When V8Al2C3N3 in P3m1 is calculated with PET-OMat-S (machine-learned potential), the single-crystal elastic constant C44 is 156.7 GPa. When Sm-type elemental lithium is calculated with PET-MAD-S 1.6 (machine-learned potential), the single-crystal elastic constant C44 is 5.20 GPa, the Poisson's ratio from the Hill-averaged bulk and shear moduli is 0.295, the polycrystalline longitudinal elastic wave velocity v_l is 6.336 km/s, the polycrystalline shear wave velocity is 3.418 km/s and the Debye characteristic temperature from elastic data is 411.2 K. In experiments on Li (Im-3m), the Poisson's ratio is 0.3734 (298 K, quasi-isotropic), the longitudinal speed of sound is 5.27 km/s (polycrystal, 295 K, ultrasonic pulse-echo) and the Debye temperature is 344 K (calorimetric, limit T to 0 K). In experiments on Li (phase not stated), the transverse speed of sound is 2820 m/s (83 K). We ran MACE-MPA-0 (machine-learned potential) on Cd4MnSe5 in R3m and found that its single-crystal elastic constant C44 is 10.88 GPa, its Poisson's ratio from the Hill-averaged bulk and shear moduli is 0.356, its polycrystalline longitudinal elastic wave velocity v_l is 3.378 km/s, its polycrystalline shear wave velocity is 1.598 km/s and its Debye characteristic temperature from elastic data is 173.3 K. When CaSnHf2O6 in P4/mmm is calculated with SevenNet-l3i5 (machine-learned potential), the single-crystal elastic constant C44 is 58.88 GPa, the Poisson's ratio from the Hill-averaged bulk and shear moduli is 0.291, the polycrystalline longitudinal elastic wave velocity v_l is 6.151 km/s, the polycrystalline shear wave velocity is 3.340 km/s and the Debye characteristic temperature from elastic data is 460.1 K. When Sr5Cl2Br8 in P4/n is calculated with PET-OMAD-S (machine-learned potential), the single-crystal elastic constant C44 is 13.63 GPa, the Poisson's ratio from the Hill-averaged bulk and shear moduli is 0.287, the polycrystalline longitudinal elastic wave velocity v_l is 3.341 km/s, the polycrystalline shear wave velocity is 1.825 km/s and the Debye characteristic temperature from elastic data is 195.4 K. When Mn2ZrTiO6 in R3 is calculated with SevenNet-0 (machine-learned potential), the single-crystal elastic constant C44 is 38.64 GPa, the Poisson's ratio from the Hill-averaged bulk and shear moduli is 0.350, the polycrystalline longitudinal elastic wave velocity v_l is 6.502 km/s, the polycrystalline shear wave velocity is 3.125 km/s and the Debye characteristic temperature from elastic data is 456.8 K. We ran PET-OMat-S (machine-learned potential) on Ni2HfSnO6 in R3 and found that its single-crystal elastic constant C44 is 73.35 GPa, its Poisson's ratio from the Hill-averaged bulk and shear moduli is 0.302, its polycrystalline longitudinal elastic wave velocity v_l is 5.915 km/s, its polycrystalline shear wave velocity is 3.151 km/s and its Debye characteristic temperature from elastic data is 464.1 K. When HgZn3Te4 in P3m1 is calculated with Stillinger-Weber (force field), the single-crystal elastic constant C44 is 15.73 GPa, the Poisson's ratio from the Hill-averaged bulk and shear moduli is 0.334, the polycrystalline longitudinal elastic wave velocity v_l is 3.416 km/s, the polycrystalline shear wave velocity is 1.707 km/s and the Debye characteristic temperature from elastic data is 184.3 K. We ran PBEsol on Al3NP2 in P3m1 and found that its single-crystal elastic constant C44 is 41.87 GPa, its Poisson's ratio from the Hill-averaged bulk and shear moduli is 0.301, its estimated Vickers hardness (empirical correlation) is 7.109 GPa, its polycrystalline longitudinal elastic wave velocity v_l is 8.001 km/s, its polycrystalline shear wave velocity is 4.272 km/s and its Debye characteristic temperature from elastic data is 554.4 K. When HfTiVN3 in P3m1 is calculated with PET-OMat-S (machine-learned potential), the single-crystal elastic constant C44 is 169.5 GPa, the Poisson's ratio from the Hill-averaged bulk and shear moduli is 0.257, the polycrystalline longitudinal elastic wave velocity v_l is 6.949 km/s, the polycrystalline shear wave velocity is 3.974 km/s and the Debye characteristic temperature from elastic data is 607.7 K. When Zr4C3Si in P63/mmc is calculated with PET-MAD-S 1.6 (machine-learned potential), the single-crystal elastic constant C44 is 131.0 GPa, the Poisson's ratio from the Hill-averaged bulk and shear moduli is 0.243, the polycrystalline longitudinal elastic wave velocity v_l is 7.197 km/s, the polycrystalline shear wave velocity is 4.192 km/s and the Debye characteristic temperature from elastic data is 564.3 K. We ran PET-OMat-S (machine-learned potential) on Co2RuSi6 in P-3m1 and found that its single-crystal elastic constant C44 is 66.36 GPa.